C2H6Zn (P2_1/c, monoclinic) (under 2 GPa) was studied in r²SCAN+D3(BJ), where its volume per atom equals 8.1 Å^3/atom.

Within PET-OMat-S (machine-learned potential), K2TiBr4I2 (C2/m, monoclinic) is found to have a volume per atom of 37.6 Å^3/atom.

Within PBEsol, cobalt diselenide (C2/m, monoclinic) (under 9 GPa) is found to have a volume per atom of 15.4 Å^3/atom. Experiment gives CoSe2 (Pa-3) at ambient pressure a volume of 16.76 Å³/atom (diffraction).

Within PET-OMat-S (machine-learned potential), Re3Ir (Pm-3m, cubic) (+1% equibiaxial strain in (001)) is found to have a volume per atom of 15.0 Å^3/atom.

Cd4Hg2SeTe5 (Cm, monoclinic) (under 2 GPa) was studied in r2SCAN, where its volume per atom equals 32.8 Å^3/atom.

Within PET-OMat-S (machine-learned potential), B2 CuTi is found to have a volume per atom of 14.6 Å^3/atom. Measurements on CuTi (P4/mmm) find a volume of 14.08 Å³/atom (diffraction).

NaTlHg2Sb2 (P-3m1, trigonal) was studied in PBEsol, where its volume per atom equals 28.0 Å^3/atom.

strontium tin oxide (P6_3mc, hexagonal) (under 15 GPa) was studied in vdW-DF2, where its volume per atom equals 14.2 Å^3/atom. Experiment gives SrSnO3 (Pnma) at ambient pressure a volume of 13.13 Å³/atom (diffraction).

Within PBEsol, FeZnGe2O6 (R3, rhombohedral) is found to have a volume per atom of 10.0 Å^3/atom.

CoSCl (C2/m, monoclinic) was studied in rev-vdW-DF2, where its volume per atom equals 17.5 Å^3/atom.

Within r2SCAN, MnRuZn4 (Immm, orthorhombic) (remark: not the ground state) is found to have a volume per atom of 13.7 Å^3/atom.

Within PBEsol, YAu3B2 (P6/mmm, hexagonal) is found to have a volume per atom of 15.1 Å^3/atom.

C6H4BrNO2 (P-1, triclinic) (under 1.5 GPa) was studied in r²SCAN+D3(BJ), where its volume per atom equals 10.3 Å^3/atom. Experimentally, C6H4BrNO2 (P-1) at ambient pressure has a volume of 11.70 Å³/atom (100 K, diffraction).

C6H10N2O4 (Ibam, orthorhombic) (under 3 GPa) was studied in HSE06+D3(BJ), where its volume per atom equals 7.3 Å^3/atom. When C6H10N2O4 (Ibam) at ambient pressure is measured, the volume is 8.17 Å³/atom (293 K, diffraction).

Ru7Co (Fm-3m, cubic) (+0.8% equibiaxial strain in (001)) was studied in r2SCAN, where its volume per atom equals 13.3 Å^3/atom.

Mg3TaS4 (Cmmm) was studied in MACE-MPA-0 (machine-learned potential), where its volume per atom equals 17.2 Å^3/atom.